Simulation summary

MS2 predicts that Ga₂AlBAs₄ (space group Pm) (under uniaxial strain of +0.75% in the [100] direction) has an electron band mass of 0.21 m_0.
vdW-DF-cx gives Ru (at a pressure of 2 GPa) an atomic volume of 13 Å^3/atom. Experiment gives Ru (P63/mmc) at ambient pressure a volume of 13.57 Å³/atom (diffraction).
r²SCAN gives D023 TiAl₃ (space group I4/mmm) an E_form of -0.4 eV/atom. In experiments on TiAl3 (DO22, I4/mmm), the formation enthalpy is -146.4 kJ/mol (298 K).
LDA gives a 2D form of TiSn₂S₆ an E_vac − E_CBM of 6.0 eV.
PBE gives NbMoAl₁₀ (space group R3̄) a calculated bandgap energy of 0.0 eV.
PBE gives CuAlSSe (space group R3m) (biaxial ε_∥ = -0.75%, (112̄0) plane) (remark: without LO-TO splitting) a top zone-centre optical mode of 507 cm-1.
GW (G₀W₀@PBE) predicts that WSTe (space group P3̄m1) (biaxial ε_∥ = -2.25%, (0001) plane) has a calculated bandgap energy of 0.8 eV.
PBE+D3(BJ) gives ScSbSeTe₂ (space group C2/m) an average distance from the Sc site to its 6 nearest neighbors of 2.863 Å.
PBE gives YScAlN₃ (space group P3m1) an atomic volume of 12 Å^3/atom.
LDA predicts that Sn₃Ge₄Si₃ (space group Cm) has an atomic volume of 24 Å^3/atom.
PBEsol gives Ba3Bi2O6 (space group I4/mmm) an E_form of -2.0 eV/atom.
PBEsol+D3(BJ) predicts that Cd8S7Se (space group P3m1) (+4.5% uniaxial strain along [1-100]) has an atomic volume of 25 Å^3/atom.
SevenNet-l3i5 (machine-learned potential) gives MgSnZn₂O₄ (space group P3m1) an atomic volume of 14 Å^3/atom.
HSE06 gives CsCuO2 (space group Cmcm) a calculated direct band gap of 3.195 eV.
PBEsol predicts that a sheet of WNbTe4 (+4% biaxial strain in its plane) has a work function Φ of 5.1 eV.
SevenNet-l3i5 (machine-learned potential) predicts that TaWAl₁₀ (space group P312) (under uniaxial strain of +2.4% in the [112̄0] direction) has an atomic volume of 16 Å^3/atom.
HSE06 gives MgMnSeTe (space group Pmm2) (remark: not the ground state) a magnetic moment per atom of 1.2 μ_B/atom.
GFN1-xTB (tight binding) gives HfSi₅N₈ (space group I4̄) an atomic volume of 11 Å^3/atom.
PBEsol gives BaSrZrTiO6 (space group Pmm2) an E_form of -3.3 eV/atom.
PBE gives HfSnS₄ (space group R3̄m) an atomic volume of 22 Å^3/atom.
AM05 predicts that BaGeZr₂O₆ (space group Pmm2) has a calculated bandgap energy of 3.1 eV.
optB88-vdW gives CaTi₂GeO₆ (space group Fm3̄m) (remark: doubtful) a directionally averaged hole effective mass (harmonic mean) of 1.288 m_0.
vdW-DF-cx gives rock-salt HfN an atomic volume of 12 Å^3/atom. When HfN (Fm-3m) is measured, the volume is 11.53 Å³/atom (diffraction).
PBEsol predicts that FeCoPtNi (space group Pmm2) (under uniaxial strain of -1.6% in the [010] direction) has a magnetic moment per atom of 1.4 μ_B/atom. In experiments on unstrained FeCoPtNi (alloy, Fm-3m), the saturation moment per atom is 1.452 μB (50 K, isothermal magnetization).
r²SCAN predicts that Zr₂CSi (space group Pmmn) has an atomic volume of 16 Å^3/atom.
r²SCAN gives SrHgCl₃ (space group R3c) a N(E) within ~0.2 eV of E_F of 0.397 states/eV per atom.
MACE-MPA-0 (machine-learned potential) gives RbLaPb₂O₆ (space group P4/mmm) an elastic tensor component C44 of 47.34 GPa.
PBE predicts that beta-Li₃VO₄ has a calculated bandgap energy of 3.9 eV. As measured, it has an optical gap of 3.87 eV (single crystal, UV-visible transmission edge).
LDA gives ZrTe2 (space group P-3m1) (+1% biaxial strain in the (0001) plane) a softest optical mode frequency at q = 0 (negative if unstable) of 103.8 cm-1.
SevenNet-0 (machine-learned potential) predicts that La₂PtPdBi₂ (space group R3m) has an atomic volume of 28 Å^3/atom.
PBE gives Ni₂Cu₃ (space group C2/m) an atomic volume of 11 Å^3/atom.
PBE predicts that cubic Sr₂ZnMoO₆ (under uniaxial strain of +1% in the [001] direction) has an atomic volume of 13 Å^3/atom. In experiments on unstrained Sr2ZnMoO6 (I4/m), the volume is 12.46 Å³/atom (diffraction).